Calculated properties

PtBa (P6₃/mmc) by rev-vdW-DF2 → volume 30.1 Å³ per atom [measured: volume = 30.01 Å³/atom (293 K, diffraction)]
SbTe (P3̄m1) by rev-vdW-DF2 → density 6.38 g/cm³, energy above competing phases 1 meV/atom, states at Fermi level 0.02 per eV per atom